crystal & symmetry & method & volume per atom [A^3/atom] & experiment \\
\hline
lithium metatitanate & #71 & PBEsol & 8.5 & Li2TiO3 (C2/c): volume = 8.86 Å³/atom (diffraction) \\